Computed values

Compound, Symmetry, System, Theory, Remark, Result, experiment
CuPt-ordered Ga2PAs, R3m, at 0.5 GPa, DFT-LDA, -, V/N 21 Å³/atom, -
hexagonal beryllium nitride, -, "under biaxial strain of +3% in the (0001) plane, other dimensions fixed", rMS-RPBEl, -, calculated smallest direct gap 4.740 eV, "Be3N2 (Ia-3): band gap 3.8 eV (film, ellipsometry)"
Cs2SrSnGeS4, Cm, -, mBEEF, -, conduction-band effective mass 0.54 m_0, -
K2ZnSnSe4, I-42m, -, MS-PBEl, doubtful, conduction-band effective mass 0.33 m_0, -